Calculated properties

According to PET-OMat-S (machine-learned potential), tin (No. 221) has a highest zone-centre vibration of the computed cell of 110.2 cm⁻¹.
According to PBEsol, AlGaN2 (No. 160) (-0.75% uniaxial deformation along [11-20]) (remark: without LO-TO splitting) has a top optical phonon of 709 cm-1.
At the PBEsol level, CuCrTe2 (No. 123) (remark: doubtful) shows a density of states within about 0.2 eV of the Fermi level of 0.538 states/eV per atom and a mean Fermi velocity of 6.299 10⁵ m/s.
According to PBEsol, Bi3Ca5 (No. 193) (using the Ba5Bi3 cell parameters) has a mean distance to the nearest neighbour of 3.461 Å and a mean distance from the Ca site to its first shell of neighbours of 3.796 Å.
At the r2SCAN level, LaLuO3 (P3m1) (remark: doubtful: it includes the strain energy of another functional's geometry) shows an energy of formation of -3.7 eV/atom.
According to PET-OMat-S (machine-learned potential), CdBeSi2P4 (No. 82) (8 GPa) has a volume of 18 Å³/atom.
According to PBE+D3(BJ), Nb2WMoS8 (Pmm2) has a longest distance from S to its first shell of neighbours of 2.465 Å.
According to WC, zinc tungstate (No. 13) (+0.75% uniaxial deformation along [100]) has a calculated band gap of 2.8 eV.
At the PBEsol level, Ge15Si (No. 6) (1 GPa) shows a volume of 22 Å³/atom.
At the PBE level, Li2La (No. 191) shows an energy of formation of 0.1 eV/atom.
According to PBEsol, Nb3ZrO8 (Cmmm) (+1.2% biaxial strain in the (010) plane) has an energy relative to the unstrained cell of 4.897 meV/atom and a mean in-plane stress, positive in tension of 6.089 GPa.
At the PET-MAD-S 1.6 (machine-learned potential) level, AlGaSb2 (No. 160) (-1% (0001) biaxial strain) (remark: without LO-TO splitting) shows a top optical phonon of 320 cm-1.
At the MACE-MPA-0 (machine-learned potential) level, RuHfSi (No. 216) shows a bulk modulus of 148 GPa.
According to r²SCAN+SOC, rock-salt niobium carbide (No. 225) has an elastic constant C44 of 175.8 GPa. In the lab, it shows a C44 of 150 GPa (rock salt, single crystal).
At the PET-OMat-S (machine-learned potential) level, VTi2HfSi4 (No. 47) shows a lowest optical phonon at the zone centre (negative if imaginary) of -38.69 cm⁻¹.
According to AM05, calcium hydride (No. 225) has a volume of 13 Å³/atom. In experiments on CaH2 (Pnma), the volume is 11.98 Å³/atom (diffraction).
At the PBE level, Cs2NaBiI6 (Fm-3m) (+1.5% biaxial strain in the (111) plane) (remark: doubtful) shows a mean electron mass of 0.34 m_e.
At the EAM (force field) level, fcc copper (+3% [111] uniaxial strain, lateral dimensions fixed) shows an energy relative to the unstrained cell of 7.996 meV/atom and a uniaxial stress, positive in tension of 6.980 GPa.
At the PBE level, hcp rhodium (+0.5% uniaxial deformation along [0001]) shows a calculated band gap of 0.0 eV. When unstrained Rh (Fm-3m) is measured, the band gap is 0 eV (a metal, no gap).
At the PBE+D3(BJ) level, MoW2NbS8 (No. 25) (+2% (010) biaxial strain) shows a longest distance from Mo to its first shell of neighbours of 2.434 Å and a strain normal to the (010) plane of -0.484 %.
At the PBEsol level, α-cristobalite SiO2 (P41212) shows a hole mass (harmonic mean over directions) of 2.041 m_e, a shear modulus (Hill average) of 36.07 GPa, a Young's modulus (Hill average) of 70.04 GPa, an elastic constant C11 of 65.40 GPa, an elastic constant C12 of 9.55 GPa and an elastic constant C13 of 1.85 GPa. In experiments on it, the shear modulus is 39.1 GPa (low cristobalite), the Young's modulus is 65.2 GPa (Hill average of Brillouin-scattering elastic constants), the C11 is 59.4 GPa (single crystal, Brillouin scattering), the C12 is 3.8 GPa (single crystal, Brillouin scattering) and the C13 is -4.4 GPa (single crystal, Brillouin scattering).
At the PET-OMat-S (machine-learned potential) level, TiCrN2 (P3m1) (+1.5% uniaxial strain along [0001], other dimensions held) shows an energy relative to the unstrained cell of 2.160 meV/atom and a uniaxial stress, positive in tension of 3.575 GPa.
At the PBE level, cubic perovskite strontium titanate (-1% (110) biaxial strain) shows an energy relative to the unstrained cell of 2.965 meV/atom and a mean in-plane stress, positive in tension of -3.672 GPa.
According to HSE06, a two-dimensional crystal of Bi4S3Te3 (in-plane uniaxial ε = +3%, ⊥ shortest lattice translation) (remark: doubtful) has an ionization energy of 5.7 eV.
According to PBEsol, NiAs-type iron telluride (+0.5% uniaxial deformation along [0001]) has a lattice constant a of 4.004 Å, a lattice constant c of 5.001 Å, a density of 8.774 g/cm³, a mean distance to the nearest neighbour of 2.564 Å, a shortest distance from Te to its first shell of neighbours of 2.628 Å and a longest distance from Te to its first shell of neighbours of 2.628 Å. In the lab, unstrained FeTe (NiAs type, P63/mmc) shows a = 3.808, c = 5.662 Å. In the lab, unstrained FeTe (P4/nmm) shows a density of 6.8 g/cm³.
At the GFN1-xTB (tight binding) level, B1 silicon carbide (+2.4% uniaxial deformation along [111]) shows a volume of 9 Å³/atom. Experiment gives unstrained SiC (R3m) a volume of 10.33 Å³/atom (diffraction).
According to PBE, IrV3Sr2 (No. 194) has an energy of formation of 0.4 eV/atom.
According to PBE, Ti4Co5Pt (P4/mmm) (+2% biaxial strain in the (001) plane) has a density of states within about 0.2 eV of the Fermi level of 1.004 states/eV per atom and a mean in-plane stress, positive in tension of 5.794 GPa.
At the MACE-MPA-0 (machine-learned potential) level, SnZrPb2O6 (No. 107) (+0.5% (001) biaxial strain) shows an energy relative to the unstrained cell of 0.489 meV/atom and a mean in-plane stress, positive in tension of 1.070 GPa.
At the PBEsol level, GaGeN2 (No. 194) shows a lattice constant a of 3.114 Å, a lattice constant c of 11.24 Å, a density of 5.995 g/cm³ and a mean distance to the nearest neighbour of 1.856 Å.
At the optB88-vdW level, V2Ti (No. 227) (+0.75% uniaxial deformation along [111]) shows a density of states within about 0.2 eV of the Fermi level of 2.529 states/eV per atom.
According to PBE, cubic TaBiBa2O6 has an energy relative to the R-3 structure of 15.86 meV/atom.